[DFT (r2SCAN)] M'-YTaO4, Mo_Ta defect, substituted fraction x = 1/4: lattice parameter a = 5.111 Å, length of lattice vector b = 5.447 Å, unit-cell parameter c = 5.300 Å, doped-site bond distance d_avg, averaged over the 6 nearest neighbours = 2.014 Å, relative change in volume per atom = -0.387 %
[hybrid DFT (HSE06)] wurtz-stannite AgCd2GaSe4: lattice parameter a = 8.565 Å, length of lattice vector b = 7.284 Å, unit-cell parameter c = 6.957 Å, calculated density = 5.497 g/cm³, ⟨dNN⟩ = 2.508 Å, Ag–neighbour distance averaged over the 4 closest atoms = 2.683 Å; vs expt.: a = 8.405, b = 7.193, c = 6.843 Å (powder X-ray diffraction, on the paper's own axes); AgCd2GaSe4 (orthorhombic wurtzite superstructure): density = 5.763 g/cm³ (calculated from lattice parameters)
[DFT (r2SCAN)] hexagonal Sr7H12Br2 in P-6, S_Br defect (15-fold site), substituted fraction x = 1/6: lattice parameter a = 10.00 Å, unit-cell parameter c = 4.013 Å, doped-site bond distance d_avg, averaged over the 15 nearest neighbours = 3.257 Å, relative change in volume per atom = -0.623 %
[hybrid DFT (HSE06)] triclinic Na2H4NiSe2O10 in P-1, Cl_O defect (site 4 of 5), substituted fraction x = 1/20: lattice parameter a = 5.540 Å, length of lattice vector b = 6.047 Å, unit-cell parameter c = 7.726 Å, mean dopant–nearest-neighbour distance = 2.525 Å, relative change in volume per atom = 6.126 %
[DFT (r2SCAN)] monoclinic Fe9Ge in C2/m: lattice parameter a = 12.20 Å, length of lattice vector b = 4.039 Å, unit-cell parameter c = 4.972 Å, calculated density = 8.110 g/cm³, ⟨dNN⟩ = 2.465 Å, lattice angle β of the conventional cell = 105.9 degrees; vs expt.: Fe0.9Ge0.1 (α solid solution, Im-3m): density = 7.97 g/cm³ (heat treated at 1000 C)
[DFT (r2SCAN)] hexagonal close-packed Ni, Pd_Ni defect, substituted fraction x = 1/36: lattice parameter a = 2.453 Å, unit-cell parameter c = 4.097 Å, doped-site bond distance d_avg, averaged over the 12 nearest neighbours = 2.521 Å, relative change in volume per atom = 1.436 %
[hybrid DFT (HSE06)] tetragonal CuGaBr4 in I-4: lattice parameter a = 6.085 Å, unit-cell parameter c = 10.55 Å
[DFT (r2SCAN)] monoclinic Pb5SnTe6 in P2/m, S_Te defect (site 2 of 4), substituted fraction x = 1/12 (remark: doubtful: the cells may differ in a second way, such as a distortion that only some of them made, so their differences needn't come from the stated change): lattice parameter a = 7.973 Å, length of lattice vector b = 4.564 Å, unit-cell parameter c = 11.26 Å, doped-site bond distance d_avg, averaged over the 6 nearest neighbours = 3.136 Å, relative change in volume per atom = -0.888 %
[hybrid DFT (HSE06)] triclinic La2W2O9, Sc_W defect (5-fold site), substituted fraction x = 1/4: lattice parameter a = 7.027 Å, length of lattice vector b = 7.550 Å, unit-cell parameter c = 7.384 Å, doped-site bond distance d_avg, averaged over the 5 nearest neighbours = 2.030 Å, relative change in volume per atom = 2.094 %
[DFT (r2SCAN)] Sr2OsH6 in Fm-3m, La substituting for Sr, 1 in 8: lattice parameter a = 7.608 Å, doped-site bond distance d_avg, averaged over the 12 nearest neighbours = 2.656 Å, relative change in volume per atom = -0.327 %
[DFT (r2SCAN)] Li2AlBS4 in I-4, Si substituting for B, 1 in 8: lattice parameter a = 5.492 Å, unit-cell parameter c = 9.340 Å
[DFT (r2SCAN)] monoclinic Si6CGe5 in C2, Al_Si defect (site 2 of 3), substituted fraction x = 1/24: lattice parameter a = 11.91 Å, length of lattice vector b = 5.352 Å, unit-cell parameter c = 7.554 Å, mean dopant–nearest-neighbour distance = 2.070 Å, relative change in volume per atom = 0.411 %
[DFT (r2SCAN)] CaZnF5 in C2/c: lattice parameter a = 8.970 Å, length of lattice vector b = 6.369 Å, unit-cell parameter c = 7.718 Å
[hybrid DFT (HSE06)] rhombohedral InGa4P4As in R3m: lattice parameter a = 3.955 Å, unit-cell parameter c = 48.58 Å
[DFT (r2SCAN)] hexagonal Mg3In in P6_3/mmc, Sn_In defect, substituted fraction x = 1/12: lattice parameter a = 6.283 Å, unit-cell parameter c = 5.198 Å, doped-site bond distance d_avg, averaged over the 12 nearest neighbours = 3.163 Å, relative change in volume per atom = 0.106 %
[DFT (r2SCAN)] BaSrRu2O6 in I-42m, Sb substituting for Ru, 1 in 6: lattice parameter a = 5.620 Å, unit-cell parameter c = 8.057 Å, doped-site bond distance d_avg, averaged over the 6 nearest neighbours = 1.985 Å, relative change in volume per atom = 1.197 %
[r²SCAN+D3(BJ)] triclinic Sb2S3 in P-1, Si_Sb defect (site 3 of 4), substituted fraction x = 1/16: lattice parameter a = 6.149 Å, length of lattice vector b = 8.941 Å, unit-cell parameter c = 10.52 Å, doped-site bond distance d_avg, averaged over the 3 nearest neighbours = 2.139 Å, relative change in volume per atom = -1.019 %
[DFT (r2SCAN)] tetragonal SrRuRhP2 in I-4m2, K_Sr defect, substituted fraction x = 1/5: lattice parameter a = 3.960 Å, unit-cell parameter c = 11.97 Å, doped-site bond distance d_avg, averaged over the 16 nearest neighbours = 3.461 Å, relative change in volume per atom = 1.152 %
[DFT (r2SCAN)] hexagonal-diamond Ge in P6_3/mmc, Co_Ge defect, substituted fraction x = 1/48: lattice parameter a = 3.977 Å, unit-cell parameter c = 6.601 Å, doped-site bond distance d_avg, averaged over the 4 nearest neighbours = 2.275 Å, relative change in volume per atom = -0.791 %
[hybrid DFT (HSE06)] monoclinic Li2H2Zn2C2SeO7 in Cm, dopants far apart: lattice parameter a = 11.08 Å, length of lattice vector b = 6.887 Å, unit-cell parameter c = 11.54 Å, shortest Se–Se distance = 4.355 Å
[DFT (r2SCAN)] stannite Cu2CdSnSe4 in I-42m, P_Cu defect, 12.5% P-doped: lattice parameter a = 5.836 Å, unit-cell parameter c = 11.77 Å, doped-site bond distance d_avg, averaged over the 4 nearest neighbours = 2.626 Å, relative change in volume per atom = 1.955 %
[DFT (r2SCAN)] Pb3SnSeTe3 in P4mm, Sb substituting for Te (next to 6 Pb), 1 in 12: lattice parameter a = 4.518 Å, unit-cell parameter c = 12.98 Å, doped-site bond distance d_avg, averaged over the 6 nearest neighbours = 3.145 Å, relative change in volume per atom = -0.716 %
[DFT (r2SCAN)] hexagonal NbCu2 in P6/mmm: lattice parameter a = 4.264 Å, unit-cell parameter c = 2.579 Å, calculated density = 8.996 g/cm³, ⟨dNN⟩ = 2.501 Å, minimum interatomic distance = 2.462 Å
[DFT (r2SCAN)] C15 TaV2 in Fd-3m, Nb substituting for V, 1 in 16: lattice parameter a = 7.134 Å, doped-site bond distance d_avg, averaged over the 6 nearest neighbours = 2.575 Å, relative change in volume per atom = 1.370 %